First-principles data

| compound | symmetry | case | functional | remark | result | expt. |
|---|---|---|---|---|---|---|
| ZrTa2C3 | P-3m1 | (10-10) surface, 5.5 Å film | PBE | - | electronic density of states near the Fermi level (within about 0.2 eV) 0.540 states/eV per atom | - |
| ordered Mg0.5Zn0.5SnO3 | R3 | neutral Zn(Sn) center (site 2 of 2), 40-atom cell, from the pure elements | MACE-MPA-0 (machine-learned potential) | - | E_form 3.20 eV | - |
| Sb2SSeTe | R3m | - | HSE06 | - | computed lowest direct bandgap 0.774 eV | - |
| ScNbC2 | R-3m | (11-20) surface, 7.9 Å film | PBEsol | - | E_surf 3.25 J/m^2 | - |
| rock salt ScP | - | (001) surface, 13.3 Å film | r2SCAN | doubtful: it includes the strain energy of another functional's geometry | E_surf 0.83 J/m^2 | - |
| SnSi3 | Fmm2 | Ga substituting for Sn, 25% Ga | PBE | - | computed energy gap between occupied and unoccupied states 0.000 eV | - |
| Bi4PO4Cl | C2/m | (010) surface, 7.7 Å film | vdW-DF-C09 | - | ionisation energy 4.47 eV | - |
| C | I41/amd | neutral O(i) center, under -1% of biaxial strain in the (001) plane, 32-atom cell | HSE06@PBE | - | computed largest gap near EF 5.038 eV; computed energy gap between occupied and unoccupied states 5.038 eV | undoped C (phase not stated): band gap = 5.5 eV (293 K, insulating carbon) |
| rhodochrosite (MnCO3) | - | neutral V(C) center, 40-atom cell | r2SCAN | - | mean radial displacement of the defect's first coordination shell (positive outward) 0.393 Å; largest host-atom relaxation distance 0.457 Å | - |
| WMoTe4 | C2/m | - | r2SCAN | doubtful: it includes the strain energy of another functional's geometry | formation energy per atom -0.21 eV atom⁻¹ | - |
| Pb2Si4C3Ge3 | Cm | - | r2SCAN | - | formation energy per atom 0.42 eV atom⁻¹ | - |
| LiCl | P63mc | (11-20) surface, 11.8 Å film | PBE+D3(BJ) | - | computed bandgap 5.86 eV | bulk LiCl (rock salt, Fm-3m): band gap = 9.4 eV (mostly low-temperature values) |
| HfTiN | Cmmm | Zr substituting for Hf, 1 in 8 | PET-OMat-S (machine-learned potential) | - | substitutional energy 0.06 eV | - |
| Mo2Cr | I4/mmm | (110) surface, 6.5 Å film | PBEsol | doubtful | electronic density of states near the Fermi level (within about 0.2 eV) 1.052 states/eV per atom | - |
| ordered GaTe0.25S0.25Se0.5 | P3m1 | Sb(S) center, 1 in 4 | PBE+D3(BJ) | doubtful: the moment doesn't fit the electron count, so bands are partly filled on this k-mesh | cell spin magnetic moment 0.556 Bohr magnetons; largest on-site spin moment 0.045 Bohr magnetons | - |
| Ge2Sc2S5 | P-3m1 | sheet, 1 layer | AM05 | doubtful: it includes the strain energy of another functional's geometry | formation energy per atom -1.15 eV atom⁻¹ | - |
| ordered GeS0.25Se0.25Te0.5 | Cm | (010) surface, 10.0 Å film | PBE | - | ionisation energy 4.67 eV | - |
| ordered Ga0.5Al0.5Sb | Cm | - | PBE | - | bulk elastic modulus 47 GPa | - |
| ScGaYAlN4 | Pm | neutral V(N) center (next to 2 Ga, 1 Sc and 1 Y), 32-atom cell | r2SCAN+D3(BJ)-ATM | - | cell spin magnetic moment 1 Bohr magnetons; largest on-site spin moment 0.069 Bohr magnetons | - |
| hexagonal close-packed Y | - | (11-20) surface, 9.0 Å film | PBEsol | - | average distance from each atom to its closest neighbor 3.416 Å; separation of the film's two opposite outermost atomic planes 7.000 Å; minimum interatomic distance 3.411 Å | - |
| CoCuSn2 | P-3m1 | - | PBE | - | electronic density of states near the Fermi level (within about 0.2 eV) 0.623 states/eV per atom; average Fermi velocity 5.541 10⁵ m/s | - |
| AlBN2 | Cm | neutral V(Al) center (5-fold site), under -0.5% of biaxial strain in the (001) plane (on the ordered crystal's own axes), 32-atom cell, from the pure elements | PBE | - | E_form 5.37 eV | - |
| infinite-layer CaCuO2 | - | neutral V(Cu) center, 32-atom cell | r2SCAN | - | electronic density of states near the Fermi level (within about 0.4 eV) 0.159 states/eV per atom | - |
| MgSiO3 | C2/m | - | PET-OMat-S+D3(BJ) (machine-learned potential) | - | mean atomic volume 9.2 Å^3/atom | MgSiO3 (Pbca): volume = 10.43 Å³/atom (diffraction) |